DFT results

rhombohedral Ti₄Mo₂Fe₇ intermetallic in R3̄m, no. 166, (0001) face by DFT (r2SCAN) -> γ_surf 2.62 J/m2
tetragonal W₄Tc intermetallic in I4/m, no. 87 by r2SCAN, Reuss's bound at 300 K -> Reuss bulk modulus KR at 300 K (r2SCAN) 312.8 GPa
rhombohedral nickel tantalum oxide NiTa₂O₆ in R3, no. 146 by r2SCAN+U -> highest magnetic moment on any atom 1.68 μ_B, μ_0M_s 0.00 T, energy of the lowest non-ferromagnetic order relative to the ferromagnetic state -1.2 meV per magnetic atom; vs expt.: NiTa2O6 (P42/mnm): ordered moment 1.6 μB (for Ni, 1.5 K, neutron powder diffraction)
monoclinic SiAs₂Se₅ in C2/m, no. 12 by DFT (r2SCAN) -> average volume per atom 26.9 Å³ per atom
cubic francium cesium antimonide Fr₂CsSb in Fm3̄m, no. 225 by hybrid DFT (HSE06) -> calculated bandgap 0.91 eV
BiSc2AlTe5 in P3m1 by r2SCAN+rVV10 -> net spin moment 0.00 μ_B/atom
tetragonal manganese selenide MnSe in P4/nmm, no. 129 by DFT (r2SCAN) -> crystallographic density Dx 4.49 g/cm³, formation energy with respect to competing phases 35 meV/atom, E_coh per atom 3.78 eV per atom; vs expt.: MnSe (Fm-3m): cohesive energy 3.52 eV per atom (heats of formation); MnSe (cubic, Fm-3m): density 5.59 g/cm³ (288 K)
C14 Laves phase NbFe2 in P63/mmc, double counting: fixed, bands: r2scan, kelvin: 600 by r2SCAN+DMFT at 600 K with a fixed double counting -> magnetic-ion contribution to the states at the poorer edge of the DMFT gap (0 if there is no gap or a wide band sets it) 0.00 %
tetragonal potassium vanadium oxide K₃VO₄ in I4̄2m, no. 121 by DFT (r2SCAN) -> net spin moment 0.00 μ_B/atom
tetragonal NiPd₂Cu intermetallic in P4/mmm, no. 123 by DFT (PBEsol) -> crystallographic density Dx 10.87 g/cm³, formation energy with respect to competing phases 41 meV/atom, density of states at the Fermi level 0.92 per eV per atom
Cs3PdPb4 in Pmmn, (010) surface by DFT (r2SCAN) -> γ_surf 0.17 J/m2
hexagonal zinc gold indium oxide Zn₂AuInO₄ in P6₃/mmc, no. 194, (112̄1) face by DFT (r2SCAN) (remark: may be polar) -> γ_surf 1.20 J/m2
trigonal CoRu₃ intermetallic in P3̄m1, no. 164 by DFT (r2SCAN) (remark: the magnetic order is undecided) -> net spin moment 0.42 μ_B/atom
orthorhombic Rh₂SbTe₆ in Pbca, no. 61 by r2SCAN+rVV10 -> crystallographic density Dx 7.83 g/cm³, formation energy with respect to competing phases 117 meV/atom, E_coh per atom 3.52 eV per atom, density of states at the Fermi level 0.53 per eV per atom
monoclinic lanthanum aluminum oxide LaAlO₃ in C2/c, no. 15 by r2SCANh -> average volume per atom 14.4 Å³ per atom; vs expt.: LaAlO3 (Pm-3m): volume 11.11 Å³/atom (diffraction)
monoclinic Ge₂S₄F in P2₁/c, no. 14 by r2SCAN+rVV10 -> crystallographic density Dx 2.99 g/cm³, formation energy with respect to competing phases 19 meV/atom, E_coh per atom 3.79 eV per atom
V2CuSn in P4/mmm by DFT (r2SCAN) -> enthalpy of formation 0.05 eV per atom
rhombohedral cesium strontium cadmium iodide Cs₂SrCdI₆ in R3, no. 146 by r2SCAN+rVV10 -> G 3 GPa, modulus of elasticity 7 GPa
hexagonal calcium arsenide CaAs in P6̄2m, no. 189 by r2SCAN+rVV10 -> bulk modulus K 52 GPa
orthorhombic titanium tantalum nitride TiTa₃N₆ in Cmcm, no. 63 by DFT (r2SCAN) -> average volume per atom 12.3 Å³ per atom
tetragonal aluminum titanium sulfide AlTiS₃ in I4₁/amd, no. 141 by r2SCAN+U+rVV10 -> highest magnetic moment on any atom 0.79 μ_B, μ_0M_s 0.00 T, energy of the lowest non-ferromagnetic order relative to the ferromagnetic state -12 meV per magnetic atom
MoSbO4 in Pna21 by r2SCAN+rVV10 -> calculated bandgap 0.00 eV
monoclinic manganese tin vanadium oxide MnSnVO₆ in P2₁/c, no. 14 by r2SCAN+U+rVV10 -> crystallographic density Dx 5.51 g/cm³, formation energy with respect to competing phases 57 meV/atom
CrIr2MoO10 in P1 by DFT (r2SCAN) -> crystallographic density Dx 7.67 g/cm³, E_coh per atom 5.06 eV per atom, density of states at the Fermi level 0.372 per eV per atom
monoclinic Ge₂C in C2/m, no. 12 by DFT (r2SCAN) -> enthalpy of formation 0.05 eV per atom
Li2C2O4·8H2O in P-1 by r2SCAN+rVV10 -> average volume per atom 7.6 Å³ per atom
orthorhombic titanium nickel boride Ti₂NiB₃ in Pmmm, no. 47 by the RPA on formation and cohesion (on r2SCAN's orbitals) -> RPA atomization energy per atom 5.90 eV per atom
hexagonal manganese cobalt arsenide MnCoAs in P6̄2m, no. 189 by DFT (r2SCAN) -> net spin moment 1.44 μ_B/atom
orthorhombic ScPt₃Al intermetallic in Cmmm, no. 65 by DFT (r2SCAN) -> enthalpy of formation -1.13 eV per atom
Sr2CaH6 in Pnma by DFT (r2SCAN) -> average volume per atom 13.8 Å³ per atom
trigonal iron aluminum germanide FeAlGe₂ in P3̄m1, no. 164 by DFT (r2SCAN) -> enthalpy of formation -0.02 eV per atom
hexagonal yttrium aluminum nitride YAl₃N₄ in P6₃mc, no. 186 by DFT (r2SCAN) -> crystallographic density Dx 3.86 g/cm³, formation energy with respect to competing phases 178 meV/atom, E_coh per atom 5.79 eV per atom